Calculated properties

DFT (r2SCAN) run on Zr4MoN5 in R-3m (remark: doubtful) finished: mean density of states in a window of roughly ±0.2 eV centred on EF = 0.455 states/eV per atom
SevenNet-l3i5 (machine-learned potential) run on Cu6PdSn in P4/mmm finished: elastic modulus C44 = 49.60 GPa, νH = 0.380, aggregate compressional wave velocity VP = 4.423 km s⁻¹, polycrystalline transverse sound velocity = 1.949 km s⁻¹, Debye temperature ΘD from the average sound velocity = 274.6 K
MACE-MPA-0 (machine-learned potential) run on La2PbTiO6 in P4/mmm finished: cell volume per atom = 14.7 Å³/atom
DFT (r2SCAN) run on IrCo2Ni in P4/mmm, at 16 gigapascals (remark: doubtful) finished: lowest ω_opt(Γ) (< 0 if imaginary) = 131.1 1/cm
EAM (force field) run on Co2AgCu2 in R-3m, +2.4% biaxial strain in the (0001) plane finished: cell volume per atom = 13.3 Å³/atom
AM05 run on CaCd2 in I4/mmm finished: cell volume per atom = 24.3 Å³/atom
DFT (r2SCAN) run on WMo2N3 in C2/m, C2/m order with 50% unlike pairs finished: cell volume per atom = 10.0 Å³/atom
DFT-PBEsol run on Ge2Bi2SeTe4 in Cm, biaxial ε∥ = +2%, (001) plane finished: cell volume per atom = 31.4 Å³/atom
DFT-PBE run on NaAgO in I4/mmm, +2% uniaxial strain along [001] finished: strain energy per atom = 1.142 meV/atom, uniaxial stress (tension positive) = 1.122 GPa
DFT (LDA) run on Na6SbBi in P-6m2, -1% [0001] uniaxial strain (remark: without LO-TO splitting) finished: ω_max(Γ) = 211 1/cm
MACE-MPA-0 (machine-learned potential) run on Ti2CuAl3 in Cm, biaxial ε∥ = -0.75%, (010) plane finished: strain energy per atom = 0.803 meV/atom, average in-plane stress (σxx + σyy)/2 (tensile > 0) = -1.136 GPa
PET-MAD-S 1.6 (machine-learned potential) run on wurtzite AlN in P63mc (remark: without LO-TO splitting) finished: ω_max(Γ) = 733 1/cm; vs experiment: AlN (F-43m): highest zone-centre phonon 646 cm⁻¹ (film, infrared spectroscopic ellipsometry)
DFT-PBEsol run on Cr3Te4, two-dimensional structure finished: nearest-neighbor distance averaged over all atoms = 2.715 Å, thickness excluding van der Waals radii = 9.841 Å, unit cell dimension a = 3.843 Å, d_avg (Te site to first-shell neighbours) = 2.761 Å
DFT-PBE run on ordered InP0.6As0.4 in R3m, +1.5% [0001] uniaxial strain (remark: doubtful: so small a gap may close between the k-points) finished: calculated energy band gap = 0.02 eV; vs experiment: InP0.6As0.4 (alloy, F-43m): band gap 0.93 eV (film, 4 K, photoluminescence)
DFT (r2SCAN) run on ordered Hf0.4Zr0.6O2 in C2/m finished: unit cell dimension a = 11.33 Å, lattice parameter b = 5.068 Å, c-axis lattice parameter = 8.013 Å, density ρ = 8.067 g cm⁻³, nearest-neighbor distance averaged over all atoms = 2.186 Å, cell angle beta (conventional cell) = 135.0 degrees
LAK run on Ag4In2SnSb in Pmm2 (remark: doubtful: it relaxed to a cell whose proportions differ from the given one's by over 8%) finished: cell volume per atom = 24.3 Å³/atom